Crystal & Symmetry & System & Theory & Remark & Result & observed \\
\hline
w-BN & P6$_3$mc, hexagonal & under biaxial strain of -3% in the (0001) plane & PBE & - & calculated energy gap 4.90 eV & unstrained BN (hexagonal, P63/mmc): band gap = 6.4 eV (approximate) \\
Fe$_3$LuB$_4$O$_{12}$ & R32, rhombohedral & - & PBE+U & - & maximum local spin moment 4.360 μB & - \\
TaLuO$_4$ & Cmmm, orthorhombic & - & WC & - & calculated energy gap 2.61 eV & - \\
ordered Zr$_{0.5}$Ti$_{0.5}$Si$_{0.5}$Ge$_{0.5}$ & Pmmm, orthorhombic & - & PBE & without LO-TO splitting & highest optical phonon frequency at Γ 354 cm-1 & - \\
GeSi$_2$ & P$\bar{3}$m1, trigonal & - & SevenNet-0 (machine-learned potential) & - & lowest Γ-point phonon frequency excluding acoustic modes (imaginary reported as negative) 78.71 cm-1 & - \\
InB$_3$P$_4$ & P$\bar{4}$3m, cubic & - & PBE & - & formation energy from the elements 0.06 eV per atom & - \\
ordered ZrS$_{0.25}$Se$_{1.75}$ & - & 2D form & HSE06 & - & CBM depth below vacuum 4.97 eV & - \\
RhPtAl2 & P4/mmm & - & PBE & - & lowest Γ-point phonon frequency excluding acoustic modes (imaginary reported as negative) 96.17 cm-1 & - \\
Fe5Co4Ni & R-3m & +0.75% biaxial strain in the (0001) plane & EAM (force field) & - & E(ε) − E(0) 1.503 meV atom⁻¹; direction-averaged in-plane stress σ$_{ip}$ (positive for tension) 2.780 GPa & - \\
IrTaBa$_2$O$_6$ & P4/mmm, tetragonal & under biaxial strain of +4.5% in the (001) plane & r²SCAN & doubtful: the average over energy may be far from the value at the Fermi level itself, and can even change the other way & DOS near E$_F$ (about ±0.2 eV) 0.203 states/eV per atom & - \\
Mo$_2$Hf$_2$C$_3$N & R3m, rhombohedral & - & PET-MAD-S 1.6 (machine-learned potential) & - & formation energy from the elements -0.72 eV per atom & - \\
SnCuAg$_2$ & Pmn2$_1$, orthorhombic & - & PW91 & doubtful: it includes the strain energy of another functional's geometry & formation energy from the elements 0.07 eV per atom & - \\
Cu$_7$Ag$_2$NiIn$_2$ & Pmm2, orthorhombic & - & PBE & - & DOS near E$_F$ (about ±0.4 eV) 0.364 states/eV per atom & - \\
Rb$_2$S & Fm$\bar{3}$m, cubic & same cell size and shape as K$_2$S & PBE & - & lowest Γ-point phonon frequency excluding acoustic modes (imaginary reported as negative) 96.22 cm-1; one-third of the trace of the high-frequency dielectric tensor 3.270 & - \\
CaCdBiF & P4/nmm & - & HSEsol & - & calculated energy gap 0.60 eV & - \\
Ga$_2$InAs$_3$ & I$\bar{4}$m2, tetragonal & under biaxial strain of +2.4% in the (001) plane & PBE & - & average volume per atom 26.4 Å3/atom & - \\
Ba2InSbO6 & P4/mmm & - & PET-MAD-S 1.6 (machine-learned potential) & - & bulk modulus K 132 GPa & - \\
Ruddlesden–Popper Sr3Ti2O7 & I4/mmm & - & HSE06 & - & calculated energy gap 3.36 eV & optical gap = 3.22 eV (taken as an indirect gap, at an unstated temperature, by photocurrent spectroscopy) \\
Ge$_2$Sb$_2$Te$_5$ & P1, triclinic & P1 ordering, 56% unlike pairs & r²SCAN & doubtful: it includes the strain energy of another functional's geometry & formation energy from the elements -0.05 eV per atom & Ge2Sb2Te5 (layered tetradymite-like, P-3m1): formation enthalpy = -96.16 kJ/mol, or -0.1107 eV/atom (298 K, silver-saturated, extrapolated from 455-505 K, EMF of galvanic cells) \\
ordered Hf$_{0.25}$Zr$_{0.5}$Ti$_{0.25}$N & P2/m, monoclinic & - & r²SCAN & - & unit-cell parameter a 5.485 Å; unit cell dimension b 3.177 Å; c-axis length 5.519 Å; crystallographic density D$_x$ 8.511 g/cm^3; mean nearest-neighbour distance 2.223 Å; conventional unit cell angle β 109.5 deg & - \\
FeMn & Pm$\bar{3}$m, cubic & -1.5% uniaxial strain parallel to [111] & MEAM (force field) & - & E(ε) − E(0) 2.302 meV atom⁻¹; applied uniaxial stress (σ > 0 for tension) -4.159 GPa & - \\
AuPt & R$\bar{3}$m, rhombohedral & under biaxial strain of +1.6% in the (0001) plane & optB88-vdW & - & calculated energy gap 0.00 eV & unstrained Au0.5Pt0.5 (alloy): band gap = 0 eV (metallic, no gap) \\
BiLiO$_2$ & R$\bar{3}$m, rhombohedral & - & PBE & without LO-TO splitting & highest optical phonon frequency at Γ 406 cm-1 & - \\
GeBi3SbTe7 & P3m1 & - & LDA & - & calculated smallest direct gap 0.232 eV & - \\